DFT results

- half-Heusler TiCoSb, ε_biax = +2.4% in the (001) plane: LDA computed direct gap Eg,dir 1.705 eV
- Ga2AlInAs3Sb in Cm, No. 8, biaxially strained by +2% in the (100) plane, cell otherwise fixed: HSE06 computed direct gap Eg,dir 0.666 eV
- NaLiZrSe3 in C2/m, No. 12: DD-RSH-CAM computed direct gap Eg,dir 2.468 eV
- Li2HgPbO4 in I-42m, No. 121: r2SCAN+D3(BJ) computed direct gap Eg,dir 0.867 eV
- AgZnAlS3 in Cm, No. 8: sX-LDA computed direct gap Eg,dir 2.206 eV
- BSe in R-3m, No. 166, ε_biax = -1% in the (0001) plane: LDA computed direct gap Eg,dir 2.989 eV
- Rb2SeBr4 in I4/mmm, No. 139, ε_biax = -1% in the (110) plane: DD-RSH-CAM computed direct gap Eg,dir 4.413 eV
- SnI2 in P3m1, +3.38% shear strain between [0001] and [1-100]: r2SCAN computed direct gap Eg,dir 2.014 eV; vs observed: SnI2 (layered 2H-PbI2 type (1T) monolayer, P-3m1): band gap = 2.94 eV (monolayer, film, scanning tunnelling spectroscopy)
- ZrSe3 in P21/m, +3% biaxial strain in the (001) plane, other dimensions held: HSE06+D3(BJ) computed direct gap Eg,dir 1.475 eV, elastic strain energy 17.87 meV atom⁻¹, average of the two in-plane principal stresses (tension taken as positive) 3.954 GPa
- TlZnInI2Br4 in C2, No. 5: r2SCAN+D3(BJ)-ATM computed direct gap Eg,dir 2.436 eV
- ScGaAl2N4 in Cmmm, +1.5% uniaxial strain along [100], other dimensions held: B1WC computed direct gap Eg,dir 3.470 eV
- CuGaBr4 in I-4, on the lattice of CuAlBr4: MS-PBEl computed direct gap Eg,dir 2.078 eV